Calculations on MgSb2O6 (P321) with r²SCAN+rVV10 yield a volume of 11.3 Å³ per atom. In the lab, MgSb2O6 (P42/mnm) shows a volume of 10.97 Å³/atom (diffraction).
With r²SCAN, we obtain for YBiO2Cl2 (P4mm) a density of 6.24 g/cm³ and a cohesive energy of 4.87 eV/atom.
Calculations on Bi2OS2 (P4/nmm, no. 129) with rev-vdW-DF2 yield a computed least direct gap of 0.91 eV. Experimentally, Bi2OS2 (P4/nmm) has a band gap of 0.99 eV (tetragonal layered, CeOBiS2 type, powder, diffuse reflectance).
Calculations on H at an interstitial site (H_i) in ordered IrIn0.5Ga0.5 (P4/mmm, no. 123) with r²SCAN yield a binding energy of one added H atom of -0.73 eV, a volume that one added H atom takes up of 5.0 Å³ and a change of the cell's net moment with one H atom added of 0.00 μB.
Calculations on TiW2Co9 (R-3m) with r²SCAN yield an energy of formation of 0.02 eV per atom.
Calculations on GeS2 (I-42d) with HSE yield a computed least direct gap of 3.88 eV, a computed band gap with spin-orbit coupling of 3.78 eV, a density of 3.07 g/cm³ and an energy above competing phases of 29 meV/atom. Measurements on GeS2 (amorphous) find an optical gap of 3.07 eV. Measurements on GeS2 (phase not stated) find a density of 3.01 g/cm³.
Calculations on HfMo6S14Cl12 (R-3m, no. 166) with r²SCAN+D4 yield an energy of formation of -1.06 eV per atom.
With DD-r²SCANH with spin-orbit coupling, we obtain for Bi2Hg3OF10 (P1) a computed band gap of 5.43 eV.
Calculations on the (110) surface of Tb4MgNi (F-43m) (no spin) with r²SCAN yield a work function of 3.27 eV.
Calculations on Li6Ir7Te14 (P-3m1) with r²SCAN+D4 yield an energy of formation of -0.57 eV per atom.
Calculations on TiNiRh2 (P4/mmm, no. 123) with r²SCAN yield a shear modulus of 119 GPa and a Young's modulus of 305 GPa.
With r²SCAN+U, we obtain for Ca3MoO6 (Ia-3, no. 206) a volume of 13.7 Å³ per atom.
With r²SCAN, we obtain for YUO4 (Fddd) a density of 8.40 g/cm³ and a cohesive energy of 7.28 eV/atom.
Calculations on KYMgGe2Se6 (P312, no. 149) with HSE yield a computed least direct gap of 2.80 eV and a computed band gap with spin-orbit coupling of 2.67 eV.
With r²SCAN, we obtain for NaBaBiWO6 (P21/m, no. 11) a density of 6.89 g/cm³ and a cohesive energy of 5.31 eV/atom.
With r²SCAN, we obtain for α-tantalum hemicarbide (0001) (P-3m1, no. 164) a surface energy of 3.13 J/m².